Calculated properties

With PBE+D3(BJ), we obtain for ordered Al2S1.5Se1.5 (space group P2/m) (+1.5% uniaxial strain along [100]) an E_strained − E_unstrained of 1.706 meV/atom and a σ (uniaxial, tension positive) of 1.867 GPa. With PET-MAD-S 1.6 (machine-learned potential), we obtain for rock-salt NaF (space group Fm-3m) a longitudinal sound velocity vl (polycrystalline) of 5.875 km/s, a polycrystalline shear wave velocity of 3.449 km/s and an elastic-constant Debye temperature TD of 495.1 K. Experimentally, it has a longitudinal speed of sound of 5.663 km/s (NaCl structure, polycrystal, derived from elastic constants and density, VRH average), a transverse speed of sound of 3.33 km/s (isotropic speed) and a Debye temperature of 492 K (cubic, single crystal). With DFT-PBE, we obtain for hafnium monocarbide (space group P63mc) (started as P63mc (form 2)) a formation energy per atom of -0.4 eV per atom. Experiment gives HfC (fcc metal sublattice, Fm-3m) a formation enthalpy of -208 kJ/mol, or -1.08 eV/atom (298 K). With PET-OMAD-S+D3(BJ) (machine-learned potential), we obtain for PbSiP2 (space group R3m) (at 4 GPa) (remark: without LO-TO splitting) a top zone-centre optical mode of 536 cm-1. With GFN1-xTB (tight binding), we obtain for indium(III) arsenide (-2.4% biaxial strain in the (001) plane) an E_strained − E_unstrained of 4.562 meV/atom and a half-trace of the in-plane stress tensor (compression negative) of -1.110 GPa. With DFT-PBE, we obtain for Pt2ZnCoO4 (space group P2/m) (-1% biaxial strain in the (100) plane) a mean atomic volume of 11 Å³ per atom. Calculations on wurtz-stannite Li2CdSnS4 (+1.5% biaxial strain in the (010) plane) with DFT-PBE yield a direction-averaged hole mass mh (harmonic mean) of 0.698 m_0, an E_strained − E_unstrained of 2.052 meV/atom and a half-trace of the in-plane stress tensor (compression negative) of 1.016 GPa. With DFT-PBEsol, we obtain for a two-dimensional structure of MoSnSe4 (on the lattice of VSnSe4) a mean nearest-neighbor separation of 2.545 angstrom, a thickness d from the bottommost to the topmost atom of 3.186 angstrom and a mean bond length between the Mo site and its 6 nearest neighbours of 2.531 angstrom. With MACE-MPA-0 (machine-learned potential), we obtain for In2Ga2SeTe3 (space group Fmm2) (+3% biaxial strain in the (100) plane, other dimensions held) an E_strained − E_unstrained of 5.459 meV/atom and a half-trace of the in-plane stress tensor (compression negative) of 0.776 GPa. With revPBE, we obtain for LaSi2TaO8 (space group I-4m2) (remark: doubtful) a direction-averaged hole mass mh (harmonic mean) of 1.574 m_0. With GFN1-xTB (tight binding), we obtain for InGaN2 (space group P3m1) (-1% uniaxial strain along [11-20]) an E_strained − E_unstrained of 0.490 meV/atom and a σ (uniaxial, tension positive) of -1.056 GPa. With DFT-PBE, we obtain for WTi3O8 (space group Cmmm) (remark: doubtful) a mean density of states in a window of roughly ±0.4 eV centred on EF of 0.504 states/eV per atom and a spin polarization near EF of 13.46 %. Calculations on GeSi2O6 (space group C222) (-0.75% biaxial strain in the (001) plane) with SevenNet-0 (machine-learned potential) yield an E_strained − E_unstrained of 0.617 meV/atom and a half-trace of the in-plane stress tensor (compression negative) of -0.883 GPa. With DFT (LDA), we obtain for SnBiSbTe4 (space group R3m) a mean atomic volume of 31 Å³ per atom. With DFT-PBEsol, we obtain for a sheet of Sn2S3Se (on the lattice of W2S3Se) (remark: doubtful) an electron work function of 5.3 eV. Calculations on NdS (space group Fm-3m) (+1% biaxial strain in the (001) plane) with DFT-PBEsol yield a net magnetic moment μ of 1.8 μB/atom. With DFT-PBEsol, we obtain for MgCdSSe (space group Pmm2) a lattice parameter a of 4.168 angstrom, a unit-cell edge length b of 4.168 angstrom, a lattice constant c of 17.52 angstrom, a mass density of 4.054 g/cc, a mean nearest-neighbor separation of 2.519 angstrom and a shortest Mg–neighbor distance in the first coordination shell of 2.463 angstrom. Calculations on silicon dioxide (space group Pccn) with DFT-PBEsol yield a mean atomic volume of 14 Å³ per atom. Experimentally, SiO2 (P3221) has a volume of 12.56 Å³/atom (diffraction). With MACE-MPA-0 (machine-learned potential), we obtain for CoNiGe4 (space group P4/nmm) a shear modulus (VRH average) of 39.83 GPa, a Young's modulus E in the Hill approximation of 107.8 GPa, an elastic constant C11 of 173.5 GPa, an elastic constant C12 of 102.2 GPa, an elastic constant C13 of 91.29 GPa and an elastic constant C33 of 185.4 GPa. Calculations on ScWC2 (space group P63/mmc) with BLYP yield a mean density of states in a window of roughly ±0.2 eV centred on EF of 0.711 states/eV per atom. With GFN1-xTB (tight binding), we obtain for fluorite-type cobalt disilicide (space group Fm-3m) (+1.5% shear strain between [001] and [110]) (remark: without LO-TO splitting) a top zone-centre optical mode of 339 cm-1. With DFT-PBEsol, we obtain for 2H-copper(I) aluminate (space group P63/mmc) (-1% biaxial strain in the (0001) plane) a mean atomic volume of 10 Å³ per atom. As measured, unstrained CuAlO2 (P63/mmc) has a volume of 9.99 Å³/atom (diffraction). With HSE06@PBE, we obtain for ordered Ge0.5Si0.5O2 (space group Fmmm) a calculated bandgap energy of 6.1 eV. Calculations on Mg7La (space group P4/mmm) (+2% biaxial strain in the (001) plane) with DFT-r2SCAN yield a minimum optical phonon frequency ω_min at the Γ point (imaginary modes negative) of 50.12 cm-1.